Q: What does r2SCAN+rVV10 give for defect chalcopyrite cadmium indium selenide (I-4)?
A: The lattice thermal conductivity along a at 300 K by the Boltzmann equation in r2SCAN is 3.34 W/(m K), the lattice thermal conductivity along b at 300 K by the Boltzmann equation in r2SCAN is 3.34 W/(m K), the lattice thermal conductivity along c at 300 K by the Boltzmann equation in r2SCAN is 4.23 W/(m K), the free path beyond which half of the heat is carried at 300 K by the Boltzmann equation in r2SCAN is 59.0 nm, the mean lattice thermal conductivity with one isotope of each element at 300 K by the Boltzmann equation in r2SCAN is 3.69 W/(m K) and the share of the heat-carrying phonons' scattering that is by four-phonon collisions at 300 K by the Boltzmann equation in r2SCAN is 13.8 %.

Q: What does DFT-r2SCAN give for BaY2Se4 (Pnma)?
A: The lattice thermal conductivity along a at 300 K by the Boltzmann equation in r2SCAN is 1.69 W/(m K), the lattice thermal conductivity along b at 300 K by the Boltzmann equation in r2SCAN is 3.68 W/(m K), the lattice thermal conductivity along c at 300 K by the Boltzmann equation in r2SCAN is 1.77 W/(m K), the free path beyond which half of the heat is carried at 300 K by the Boltzmann equation in r2SCAN is 22.6 nm, the mean lattice thermal conductivity with one isotope of each element at 300 K by the Boltzmann equation in r2SCAN is 2.41 W/(m K) and the share of the heat-carrying phonons' scattering that is by four-phonon collisions at 300 K by the Boltzmann equation in r2SCAN is 8.0 %.

Task: estimate the DFT-r2SCAN result for Al2SiO4F2 (Pnma).
Answer: lattice thermal conductivity along a at 300 K by the Boltzmann equation in r2SCAN 26.52 W/(m K), lattice thermal conductivity along b at 300 K by the Boltzmann equation in r2SCAN 22.86 W/(m K), lattice thermal conductivity along c at 300 K by the Boltzmann equation in r2SCAN 25.45 W/(m K), free path beyond which half of the heat is carried at 300 K by the Boltzmann equation in r2SCAN 90.2 nm, mean lattice thermal conductivity with one isotope of each element at 300 K by the Boltzmann equation in r2SCAN 25.07 W/(m K) and share of the heat-carrying phonons' scattering that is by four-phonon collisions at 300 K by the Boltzmann equation in r2SCAN 2.4 %
In experiments on it, the thermal conductivity is 23.4 W/(m K) (topaz, 273 K, mineral) and the thermal conductivity is 17.7 W/(m K) (topaz, along c).

Q: What does r2SCAN+rVV10 give for MgHg2Te3 (Cc)?
A: The lattice thermal conductivity along a at 300 K by the Boltzmann equation in r2SCAN is 0.43 W/(m K), the lattice thermal conductivity along b at 300 K by the Boltzmann equation in r2SCAN is 0.40 W/(m K), the lattice thermal conductivity along c at 300 K by the Boltzmann equation in r2SCAN is 0.49 W/(m K), the free path beyond which half of the heat is carried at 300 K by the Boltzmann equation in r2SCAN is 26.5 nm, the mean lattice thermal conductivity with one isotope of each element at 300 K by the Boltzmann equation in r2SCAN is 0.44 W/(m K) and the share of the heat-carrying phonons' scattering that is by four-phonon collisions at 300 K by the Boltzmann equation in r2SCAN is 36.0 %.

Q: What does DFT-r2SCAN give for thoreaulite (SnTa2O6)?
A: The lattice thermal conductivity along a at 300 K by the Boltzmann equation in r2SCAN is 2.68 W/(m K), the lattice thermal conductivity along b at 300 K by the Boltzmann equation in r2SCAN is 2.88 W/(m K), the lattice thermal conductivity along c at 300 K by the Boltzmann equation in r2SCAN is 4.24 W/(m K), the free path beyond which half of the heat is carried at 300 K by the Boltzmann equation in r2SCAN is 13.6 nm, the mean lattice thermal conductivity with one isotope of each element at 300 K by the Boltzmann equation in r2SCAN is 3.28 W/(m K) and the share of the heat-carrying phonons' scattering that is by four-phonon collisions at 300 K by the Boltzmann equation in r2SCAN is 16.8 %.

Q: What does DFT-r2SCAN give for chalcopyrite magnesium silicon arsenide?
A: The lattice thermal conductivity along a at 300 K by the Boltzmann equation in r2SCAN is 21.06 W/(m K), the lattice thermal conductivity along b at 300 K by the Boltzmann equation in r2SCAN is 21.06 W/(m K), the lattice thermal conductivity along c at 300 K by the Boltzmann equation in r2SCAN is 21.37 W/(m K), the free path beyond which half of the heat is carried at 300 K by the Boltzmann equation in r2SCAN is 233.7 nm, the mean lattice thermal conductivity with one isotope of each element at 300 K by the Boltzmann equation in r2SCAN is 21.40 W/(m K) and the share of the heat-carrying phonons' scattering that is by four-phonon collisions at 300 K by the Boltzmann equation in r2SCAN is 10.3 %.

Q: What does DFT-r2SCAN give for RuIn3 (P42/mnm)?
A: The lattice thermal conductivity along a at 300 K by the Boltzmann equation in r2SCAN is 3.99 W/(m K), the lattice thermal conductivity along b at 300 K by the Boltzmann equation in r2SCAN is 3.99 W/(m K), the lattice thermal conductivity along c at 300 K by the Boltzmann equation in r2SCAN is 3.33 W/(m K), the free path beyond which half of the heat is carried at 300 K by the Boltzmann equation in r2SCAN is 49.2 nm, the mean lattice thermal conductivity with one isotope of each element at 300 K by the Boltzmann equation in r2SCAN is 3.79 W/(m K) and the share of the heat-carrying phonons' scattering that is by four-phonon collisions at 300 K by the Boltzmann equation in r2SCAN is 6.5 %.
Experiment gives RuIn3 (P42/mnm) a thermal conductivity of 5.5 W/(m K) (300 K, less the electrons' part, lattice part).

Task: estimate the DFT-r2SCAN result for Be2PbSiP4 (I-4).
Answer: lattice thermal conductivity along a at 300 K by the Boltzmann equation in r2SCAN 30.25 W/(m K), lattice thermal conductivity along b at 300 K by the Boltzmann equation in r2SCAN 30.25 W/(m K), lattice thermal conductivity along c at 300 K by the Boltzmann equation in r2SCAN 24.41 W/(m K), free path beyond which half of the heat is carried at 300 K by the Boltzmann equation in r2SCAN 544.8 nm, mean lattice thermal conductivity with one isotope of each element at 300 K by the Boltzmann equation in r2SCAN 28.56 W/(m K) and share of the heat-carrying phonons' scattering that is by four-phonon collisions at 300 K by the Boltzmann equation in r2SCAN 5.4 %

Q: What does r2SCAN+rVV10 give for Sc4Te5S (C2/m) (remark: without scattering by electrons; metallic, and in good metals electrons carry most of the heat; the lattice part leaves out scattering by electrons, so may be too high)?
A: The lattice thermal conductivity along a at 300 K by the Boltzmann equation in r2SCAN is 2.16 W/(m K), the lattice thermal conductivity along b at 300 K by the Boltzmann equation in r2SCAN is 3.60 W/(m K), the lattice thermal conductivity along c at 300 K by the Boltzmann equation in r2SCAN is 1.67 W/(m K), the mean lattice thermal conductivity with one isotope of each element at 300 K by the Boltzmann equation in r2SCAN is 2.51 W/(m K) and the lattice thermal conductivity in its best direction at 300 K by the Boltzmann equation in r2SCAN is 3.60 W/(m K).

Q: What does DFT-r2SCAN give for Tb2MgSe4 (Fd-3m)?
A: The lattice thermal conductivity along a at 300 K by the Boltzmann equation in r2SCAN is 4.72 W/(m K), the lattice thermal conductivity along b at 300 K by the Boltzmann equation in r2SCAN is 4.72 W/(m K), the lattice thermal conductivity along c at 300 K by the Boltzmann equation in r2SCAN is 4.72 W/(m K), the free path beyond which half of the heat is carried at 300 K by the Boltzmann equation in r2SCAN is 111.5 nm, the mean lattice thermal conductivity with one isotope of each element at 300 K by the Boltzmann equation in r2SCAN is 4.78 W/(m K) and the share of the heat-carrying phonons' scattering that is by four-phonon collisions at 300 K by the Boltzmann equation in r2SCAN is 11.0 %.

Task: estimate the DFT-r2SCAN result for IrAsS (Pca21).
Answer: lattice thermal conductivity along a at 300 K by the Boltzmann equation in r2SCAN 34.72 W/(m K), lattice thermal conductivity along b at 300 K by the Boltzmann equation in r2SCAN 32.18 W/(m K), lattice thermal conductivity along c at 300 K by the Boltzmann equation in r2SCAN 36.45 W/(m K), free path beyond which half of the heat is carried at 300 K by the Boltzmann equation in r2SCAN 193.8 nm, mean lattice thermal conductivity with one isotope of each element at 300 K by the Boltzmann equation in r2SCAN 34.80 W/(m K) and share of the heat-carrying phonons' scattering that is by four-phonon collisions at 300 K by the Boltzmann equation in r2SCAN 2.1 %

Task: estimate the DFT-r2SCAN result for Ba6ThO8 (Fm-3m).
Answer: lattice thermal conductivity along a at 300 K by the Boltzmann equation in r2SCAN 1.60 W/(m K), lattice thermal conductivity along b at 300 K by the Boltzmann equation in r2SCAN 1.60 W/(m K), lattice thermal conductivity along c at 300 K by the Boltzmann equation in r2SCAN 1.60 W/(m K), free path beyond which half of the heat is carried at 300 K by the Boltzmann equation in r2SCAN 5.6 nm, mean lattice thermal conductivity with one isotope of each element at 300 K by the Boltzmann equation in r2SCAN 1.60 W/(m K) and share of the heat-carrying phonons' scattering that is by four-phonon collisions at 300 K by the Boltzmann equation in r2SCAN 16.3 %